Simulation summary

At the PBE+D3(BJ) level, monoclinic HfS3 (space group P21/m, monoclinic) (+3% biaxial strain in the (001) plane) (remark: doubtful) shows a hole mass (harmonic mean over directions) of 1.169 m_e.
At the DFT (PBE) level, orthorhombic HfZr2Ni3Al3 (space group Amm2, orthorhombic) (+4.5% biaxial strain in the (001) plane, other dimensions held) shows a mean distance to the nearest neighbour of 2.634 Å, a shortest distance from Hf to its first shell of neighbours of 2.801 Å and a longest distance from Hf to its first shell of neighbours of 3.099 Å.
At the PET-OMat-S (machine-learned potential) level, hexagonal Sr5Bi3 (space group P63/mcm, hexagonal) (+1.5% uniaxial strain along [11-20]) shows an energy relative to the unstrained cell of 1.575 meV/atom and a uniaxial stress, positive in tension of 0.848 GPa.
According to rigid-ion Morse (force field), orthorhombic Al2SnO5 (space group Cmcm, orthorhombic) has a bulk modulus of 190 GPa.
According to r2SCAN meta-GGA, monoclinic Cd2Pb3Se2Te3 (space group Cm, monoclinic) has an electron effective mass of 0.66 electron masses.
At the PET-OMAD-S (machine-learned potential) level, cubic Li2O (space group Pn-3m, cubic) (remark: without LO-TO splitting) shows a highest zone-center phonon of 741 cm⁻¹. Measurements on Li2O (antifluorite, Fm-3m) find a highest zone-centre phonon of 520 cm⁻¹ (powder, Raman spectroscopy).
At the r2SCAN meta-GGA level, Pb5C2Ge2Sn (space group R3m) shows a density of 8.549 g/cm³, a mean distance to the nearest neighbour of 2.558 Å, a lattice constant a of 3.615 Å, a lattice constant c of 68.18 Å and a mean distance from the Pb site to its first shell of neighbours of 2.564 Å.
According to DFT (PBEsol), tetragonal BaSrZr2O6 (space group P4/mmm, tetragonal) (-0.75% biaxial strain in the (001) plane) has a volume of 14.2 Å³ per atom.